First-principles data

[r²SCAN] NaCuFeF6 [C2]: mean atomic volume = 12.8 Å³ per atom
[r²SCAN] PoOS [P4/nmm]: magnetization M = 0.00 Bohr magnetons per atom
[r²SCAN] ZnMnS2 [Pna2_1]: enthalpy of formation = -1.04 eV atom⁻¹
[r²SCAN] TaFe [Pm-3m]: bulk modulus = 211 GPa
[r2SCAN+rVV10] Rb4SnSeCl4 [P2_1/m]: calculated band gap = 2.03 eV
[r²SCAN] MnCN2 [P6_3/mmc]: magnetization M = 0.00 Bohr magnetons per atom
[r²SCAN] MgMnO3 [R-3]: enthalpy of formation = -2.46 eV atom⁻¹
[r2SCAN+rVV10] BiTeF [R-3m]: magnetization M = 0.00 Bohr magnetons per atom
[r²SCAN] Cd2InGe2N5 [C222_1]: enthalpy of formation = -0.08 eV atom⁻¹
[r2SCAN+U] NaVF3 [Cc]: max. atomic moment = 2.22 μ_B, magnetic polarization J = 0.00 T, energy advantage of parallel spin alignment over the best alternative arrangement = -54.8 meV per magnetic atom
[r²SCAN] LiSc2Mg3Pt2 [P-4m2]: N(E_F) divided by the mean N(E) on the fuller side = 1.85, average density of states on the fuller side = 0.45 per eV per atom
[r2SCAN+rVV10] Na4Ag3Cl7 [I4/mmm]: enthalpy of formation = -1.51 eV atom⁻¹
[GGA-PBEsol] Fe3Co4NiGa2 [R3m] (remark: the magnetic order is undecided): max. atomic moment = 2.74 μ_B, magnetic polarization J = 1.47 T, unsigned degree of spin polarisation at E_F = 64 %, energy advantage of parallel spin alignment over the best alternative arrangement = 4 meV per magnetic atom
[r²SCAN] LaB2O4Cl [P-1]: magnetization M = 0.00 Bohr magnetons per atom
[r2SCAN+U] Na2MnO4 [Cmcm] (remark: the magnetic order is undecided): magnetization M = 0.14 Bohr magnetons per atom
[GGA-PBE] Sc2Co3Sb2 [R3m]: mean atomic volume = 16.4 Å³ per atom
[r²SCAN] Sc2Rh5PdB2 [P4/mmm]: max. atomic moment = 0.19 μ_B, magnetic polarization J = 0.05 T, unsigned degree of spin polarisation at E_F = 40 %, energy advantage of parallel spin alignment over the best alternative arrangement = 1 meV per magnetic atom
[r²SCAN] TlZnCl3 [Cmcm]: ρ = 5.23 g/cm3, E_compound − E_competing phases = 53 meV per atom, E_coh per atom = 2.77 eV atom⁻¹
[r²SCAN] Tl2HfO3 [Pnma]: mean atomic volume = 21.8 Å³ per atom
[GGA-PBE] ScNiAl [Cmcm]: enthalpy of formation = -0.62 eV atom⁻¹
[r2SCAN+U] LiFePO5 [C2/m]: ρ = 3.23 g/cm3, E_compound − E_competing phases = 142 meV per atom
[r²SCAN] Ir2SbAsTe2 [P2_1]: ρ = 10.93 g/cm3
[r²SCAN] K2CuNiF6 [I4/mmm]: magnetization M = 0.10 Bohr magnetons per atom
[r2SCAN+U] LiAlVF6 [P312]: enthalpy of formation = -3.42 eV atom⁻¹
[r²SCAN] CuFeS2 [P-42m]: ρ = 4.13 g/cm3, E_coh per atom = 4.09 eV atom⁻¹; vs experiment: CuFeS2 (chalcopyrite, I-42d): density 4.09 g/cm³
[r2SCAN+rVV10] TiNb2Br6 [P1]: enthalpy of formation = -1.12 eV atom⁻¹
[GGA-PBE] Ta3B4 [Immm]: ρ = 13.34 g/cm3, E_compound − E_competing phases = -5 meV per atom, E_coh per atom = 7.83 eV atom⁻¹, Fermi-level density of states = 0.26 per eV per atom; vs experiment: density 13.6 g/cm³ (given as specific gravity)
[r2SCAN+rVV10] MnTlAs [P4/nmm]: max. atomic moment = 3.85 μ_B, magnetic polarization J = 0.00 T, unsigned degree of spin polarisation at E_F = 0.0 %, energy advantage of parallel spin alignment over the best alternative arrangement = -346 meV per magnetic atom
[GGA-PBE] AgP2 [P2_1/c]: mean atomic volume = 19.3 Å³ per atom; vs experiment: volume 18.76 Å³/atom (diffraction)
[r²SCAN] tetragonal MnFeAs [P4/nmm]: enthalpy of formation = -0.29 eV atom⁻¹
[GGA-PBE] PaUTiO6 [Pc]: mean atomic volume = 12.6 Å³ per atom
[HSE] PtSc2MoO6 [Cmmm]: calculated band gap = 2.00 eV